Calculated properties

[HSE06] LaZr3 (P4/mmm): electronic DOS in a window of about ±0.2 eV centered on the Fermi energy = 0.946 states/eV per atom, Fermi velocity averaged over the Fermi surface = 3.239 10⁵ m/s
[PET-MAD-S 1.6 (machine-learned potential)] ordered NbW0.5Mo0.5 (P4mm): V/N = 17 Å3/atom
[r2SCAN] Ba2Ti3MnAs4O2 (Fmmm): net spin moment = 0.4 μB/atom
[M06-SX] Al2NP (P-4m2) (remark: doubtful: the average over energy may be far from the value at the Fermi level itself, and can even change the other way): electronic DOS in a window of about ±0.2 eV centered on the Fermi energy = 0.038 states/eV per atom
[PET-OMat-S (machine-learned potential)] GdIr2Ga2 (I4/mmm), -1% uniaxial strain along [001] (remark: without LO-TO splitting): highest optical phonon frequency at Γ = 265 cm-1
[r2SCAN+D3(BJ)] BeCN2 (I-4m2): conduction-band effective mass = 0.74 m0
[PET-MAD-S 1.6+D3(BJ) (machine-learned potential)] AgCNS (C2/c), at 12 GPa: V/N = 14 Å3/atom; vs observed: AgCNS (C2/c) at ambient pressure: volume = 18.00 Å³/atom (293 K, diffraction)
[PBEsol] ordered In0.8Al0.2P0.8Sb0.2 (R3m): lowest optical phonon frequency at Γ (imaginary shown as negative) = 35.28 cm-1
[r2SCAN] SrRu2SiP (I4mm): unit-cell parameter a = 4.140 Å, lattice parameter c = 10.52 Å, density ρ = 6.426 g/cc, mean nearest-neighbour (NN) spacing = 2.524 Å
[PBEsol] InZnRhO4 (Imma): E_form = -1.3 eV/atom
[r2SCAN] La3Au3Sb2AsH3 (R3): calculated Eg = 0.5 eV
[PBEsol] ScIn2N3 (Imm2): V/N = 15 Å3/atom
[r2SCAN] ZrNbWPd (Immm), +2% uniaxial strain along [010], other dimensions held: mean nearest-neighbour (NN) spacing = 2.805 Å, minimum first-shell coordination distance d_min of Pd = 2.790 Å, longest Pd bond length in the first coordination shell = 3.411 Å
[DD-r2SCANH] ordered Cd0.75Zn0.25S0.75Te0.25 (Pm): calculated direct gap Eg,dir = 2.189 eV
[optB88-vdW] BaGaSi (Pmmm): E_form = -0.5 eV/atom
[HSE12s+SOC] LuZr3Al8 (P3m1): calculated Eg = 0.0 eV
[Stillinger-Weber (force field)] Hg2Zn4S5Se (R3m): V/N = 22 Å3/atom
[PBEsol] ordered NaLi2P0.5Sb0.5 (Pmm2) (remark: without LO-TO splitting): highest optical phonon frequency at Γ = 450 cm-1
[LDA] MoSi2-type Zr2Pd (I4/mmm) (remark: doubtful: the cell isn't fully relaxed): V/N = 19 Å3/atom; vs observed: volume = 19.87 Å³/atom (diffraction)
[PBEsol] Ba2Cu2STeSe (Cm) (remark: doubtful): average high-frequency dielectric constant = 9.091, direction-averaged n(0) = 3.015
[r2SCAN] Na2YAgI6 (R3): polycrystalline shear modulus in the Voigt-Reuss-Hill approximation = 5.06 GPa, Young's modulus (Voigt–Reuss–Hill average) = 13.36 GPa, stiffness matrix element C11 = 23.66 GPa, stiffness matrix element C12 = 11.76 GPa, stiffness matrix element C13 = 8.17 GPa, stiffness matrix element C33 = 14.16 GPa
[MS-PBEl] Cu2ZrP2 (P-3m1), +4.5% uniaxial strain along [0001]: V/N = 16 Å3/atom
[r2SCAN] NaBO2 (Cc): density ρ = 2.125 g/cc, mean nearest-neighbour (NN) spacing = 1.581 Å, b-axis length = 11.63 Å, lattice parameter c = 4.462 Å, lattice parameter β (conventional cell) = 90.00 deg, mean bond length between the Na site and its 2 nearest neighbours = 2.285 Å; vs observed: NaBO2 (R-3c): density = 2464 kg/m³ (298 K)
[GFN1-xTB (tight binding)] ordered In0.25Ga0.75N (P-4m2), +2.25% uniaxial strain along [100]: elastic strain energy = 2.694 meV per atom, uniaxial stress (+ tensile, − compressive) = 2.731 GPa
[optB88-vdW] PbP (C2/m): electronic DOS in a window of about ±0.4 eV centered on the Fermi energy = 0.452 states/eV per atom
[LDA] ordered Cd0.5Zn0.5S0.75Se0.25 (Cmm2): direction-averaged hole mass mh (harmonic mean) = 0.255 m0, polycrystalline shear modulus in the Voigt-Reuss-Hill approximation = 24.86 GPa, Young's modulus (Voigt–Reuss–Hill average) = 66.82 GPa, Poisson's ratio from the Hill-averaged bulk and shear moduli = 0.344, polycrystalline longitudinal sound velocity = 4.583 km s⁻¹
[PBEsol] ordered In0.4Ga0.4Al0.2As (I-4m2): bulk elastic modulus = 64 GPa
[DD-r2SCANH] KCuO (I4/mmm), +3% biaxial strain in the (001) plane, other dimensions held: calculated Eg = 3.9 eV
[LAK] GeSiO4 (Cmmm), +4.5% shear strain between [001] and [100]: calculated direct gap Eg,dir = 3.990 eV
[vdW-DF3-opt1] Cd3Zn3S2Se4 (P3m1): V/N = 24 Å3/atom
[LDA] MgAgTe2 (Amm2): calculated Eg = 0.0 eV
[r2SCAN] Y4NS3 (I4/mmm): density ρ = 4.912 g/cc, mean nearest-neighbour (NN) spacing = 2.564 Å, unit-cell parameter a = 5.411 Å, lattice parameter c = 10.76 Å, mean bond length between the N site and its 6 nearest neighbours = 2.587 Å